Simulation summary

formula	space group	case	method	remark	result	experiment
RuRh4Pt7	P-3m1	Cu substituting for Pt (site 1 of 4), 14.3% Cu	HSEsol+SOC	-	density of states within about 0.4 eV of the Fermi level 1.001 states/eV per atom	-
fergusonite LuNbO4(110) slab	No. 15	4.7 Å slab	HSE06	-	ionization potential 7.46 eV	-
beta-HgS	F-43m	Au substituting for Hg, 1 in 27	r2SCAN	doubtful	net spin moment of the cell 0.500 μB; largest spin moment on one atom 0.097 μB	-
orthorhombic Sc3CAs(100) slab	No. 63	7.1 Å slab	r2SCAN	-	density of states within about 0.2 eV of the Fermi level 0.737 states/eV per atom	-
cubic MgHfZn2	No. 225	cadmium dopant on a magnesium site, 1 in every 8 substituted	PBEsol	-	density of states within about 0.4 eV of the Fermi level 0.334 states/eV per atom	-
CsLiTeBr2Cl4	C2	-	SevenNet-l3i5+D3(BJ) (machine-learned potential)	-	formation energy -1.30 eV/atom	-
GeSi5	Amm2	Ga substituting for Ge, 1 in 12	HSE06	doubtful: the k-mesh, or the interpolation on it, may be too coarse	calculated widest gap near the Fermi level 0.771 eV	-
hexagonal Sc6FeSe2	No. 189	-	vdW-DF3-opt2	-	calculated band gap 0.00 eV	-
rhombohedral CaMgAu2(10-10) slab	No. 166	9.4 Å slab	r2SCAN	-	calculated band gap 0.00 eV	-
trigonal ordered HfS1.6Se0.4	No. 156	-	r2SCAN+rVV10	-	calculated widest gap near the Fermi level 0.936 eV; calculated gap between filled and empty levels 0.936 eV	HfS1.6Se0.4 (alloy, P-3m1): band gap 1.73 eV (300 K, optical absorption edge)
tetragonal Ti2NbSi2	No. 127	manganese dopant on a titanium site, 1 in every 12 substituted	r2SCAN+rVV10	doubtful: it includes the strain energy of another functional's geometry	substitution energy 1.64 eV	-
TiRuRhIn	F-43m	-	r2SCAN	-	formation energy -0.67 eV/atom	-
ZrNbN	P4/nmm	(101) surface, 9.1 Å film	r2SCAN	-	work function 3.90 eV	-
B2 MnPd	-	molybdenum dopant on a manganese site, 1 in every 16 substituted	AM05	not the ground state; doubtful	density of states within about 0.4 eV of the Fermi level 0.656 states/eV per atom; spin polarisation near the Fermi level -35.01 %; net spin moment of the cell 64.4 μB; largest spin moment on one atom 3.925 μB	-
orthorhombic Sr2Ni4Ga3Sn	No. 21	zinc dopant on a nickel site (site 2 of 3), 1 in every 12 substituted	HSE06	-	density of states within about 0.4 eV of the Fermi level 0.418 states/eV per atom	-
tetragonal MnCo2Ge	No. 139	-	r2SCAN+rVV10	-	magnetic moment 1.26 μB/atom	MnCo2Ge (L21 Heusler, Fm-3m): saturation moment per atom 1.246 μB (5 K, SQUID magnetometry)
monoclinic SrMg3SnN4	No. 8	neutral missing magnesium atom (site 3 of 3), relative to the pure elements, supercell of 27 atoms	MS0	doubtful: it includes the strain energy of another functional's geometry	formation energy 5.53 eV	-
GaAlIn3BP6	Cm	-	PBEsol	-	hole mass (harmonic mean over directions) 0.251 m_e	-
tetragonal HfO2	No. 125	-	PBEsol	-	volume 10.9 Å³/atom	HfO2 (P21/c): volume 11.53 Å³/atom (diffraction)
FeCo8Ni3	P-31m	neutral Co-on-Ni antisite (site 2 of 2), 36-atom cell, from the pure elements	MS0	doubtful: it includes the strain energy of another functional's geometry	formation energy -0.04 eV	-
tetragonal Pt3CuAl2(110) slab	No. 123	6.0 Å slab	PBEsol	-	surface energy 1.83 J/m2	-
rhombohedral Y8Pt3PSe4	No. 166	neutral platinum interstitial, relative to the pure elements, supercell of 32 atoms	optPBE-vdW	doubtful: it includes the strain energy of another functional's geometry	formation energy 1.39 eV	-
monoclinic InGa3Al2P6(100) slab	No. 5	5.9 Å slab	BEEF-vdW	-	ionization potential 5.85 eV	-
monoclinic BaHf2O5	No. 12	phosphorus dopant on an oxygen site (site 5 of 8), 1 in every 30 substituted	r2SCAN	doubtful	substitution energy 6.67 eV	-